{"compound": "PbCd2SSe2", "space_group": "P-3m1, no. 164", "method": "GLLB-SC", "harmonic mean of the directional hole effective masses [m_0]": 0.549}
{"compound": "3R-molybdenum disulfide", "method": "GLLB-SC", "harmonic mean of the directional hole effective masses [m_0]": 0.709, "lab value": "MoS2 (2H, P63/mmc): hole mass 0.8 m_e (in the basal plane, 20 K, ARPES)"}
{"compound": "Mg5STe4", "space_group": "R3m, no. 160", "method": "PBE", "harmonic mean of the directional hole effective masses [m_0]": 0.477}
{"compound": "SnSiO4", "space_group": "P-421m", "method": "r2SCAN", "harmonic mean of the directional hole effective masses [m_0]": 1.544, "VRH shear modulus G [GPa]": 142.3, "VRH Young's modulus [GPa]": 358.0, "C11 [GPa]": 328.5, "C12 [GPa]": 179.0}
{"compound": "GeHf5N8", "space_group": "F-43m", "method": "PBEsol", "remark": "doubtful", "harmonic mean of the directional hole effective masses [m_0]": 0.644}
{"compound": "WGeO4", "space_group": "Pnna, no. 52", "system": "under biaxial strain of +0.5% in the (010) plane", "method": "r2SCAN", "remark": "doubtful", "harmonic mean of the directional hole effective masses [m_0]": 3.401}
{"compound": "SnHfSi2O8", "space_group": "C2, no. 5", "system": "in the unit cell of SnGeSi2O8", "method": "PBE", "remark": "doubtful", "harmonic mean of the directional hole effective masses [m_0]": 3.485}
{"compound": "h-BN", "space_group": "P63/mmc", "system": "+1.5% biaxial strain in the (0001) plane", "method": "GFN1-xTB (tight binding)", "remark": "doubtful", "harmonic mean of the directional hole effective masses [m_0]": 1.286}
{"compound": "Sc4Se3Te3", "space_group": "C2/m, no. 12", "method": "rev-vdW-DF2", "harmonic mean of the directional hole effective masses [m_0]": 0.236}
{"compound": "InAsAlN3", "space_group": "P21, no. 4", "method": "r2SCAN", "harmonic mean of the directional hole effective masses [m_0]": 1.652}
{"compound": "W4S7Se", "space_group": "P3m1, no. 156", "system": "under biaxial strain of +0.5% in the (0001) plane", "method": "PBE+D3(BJ)", "harmonic mean of the directional hole effective masses [m_0]": 0.775, "E_strained − E_unstrained [meV per atom]": 0.752, "average in-plane normal stress (+ tensile, − compressive) [GPa]": 1.464}
{"compound": "AlSc3O6 (aluminum scandium oxide)", "space_group": "R3, no. 146", "method": "PBEsol", "remark": "doubtful", "harmonic mean of the directional hole effective masses [m_0]": 1.427}